BiGaO₃ (space group R3̄) by LDA (remark: doubtful: it relaxed to a cell whose proportions differ from the given one's by over 8%) -> volume 13.5 Å³/atom
L12 MnPd₃ (space group Pm3̄m) by PBEsol -> volume 14.3 Å³/atom [observed: MnPd3 (I4/mmm): volume 14.83 Å³/atom (diffraction)]
GaAl2P3 (space group P3m1), -0.8% uniaxial strain along [0001] by AM05 -> volume 20.3 Å³/atom
BeZn4SeTe4 (space group Imm2), +0.75% biaxial strain in the (001) plane by r2SCAN -> volume 26.3 Å³/atom
NaCl-type strontium selenide, (001) biaxial strain, ε = -3.6% by r2SCAN -> volume 29.1 Å³/atom [observed: unstrained SrSe (Fm-3m): volume 30.23 Å³/atom (diffraction)]
KLiMgTe₂ (space group P3m1) by r2SCAN -> volume 31.6 Å³/atom
SrCuAs (space group P6̄m2) by HSE06 -> volume 22.7 Å³/atom
zinc cyanamide (space group I4̄2d) by PET-OMat-S (machine-learned potential) -> volume 13.6 Å³/atom [observed: volume 13.16 Å³/atom (293 K, diffraction)]
LaYH₄ (space group P4/mmm), (1+1) SL by vdW-DF-C09 -> volume 13.0 Å³/atom
Sc3GaN4 (space group I4/mmm) by PET-OMat-S+D3(BJ) (machine-learned potential) -> volume 10.9 Å³/atom
Hf₃In (space group Fmmm) by PET-OMAD-S (machine-learned potential) -> volume 21.1 Å³/atom
Sr₆SnPbNF (space group F4̄3m) by SevenNet-0+D3(BJ) (machine-learned potential) -> volume 28.5 Å³/atom
YScPd₂Ga₂ (space group P3̄m1) by r2SCAN+SOC -> volume 18.6 Å³/atom
ordered SrS₀.₅Se₀.₅ (space group P4/mmm) by r2SCAN -> volume 29.3 Å³/atom
K₄Li₄SeSTe₂ (space group I4mm) by BLYP+D3(BJ) -> volume 24.2 Å³/atom
V3N2 (space group R-3c) by LDA -> volume 9.4 Å³/atom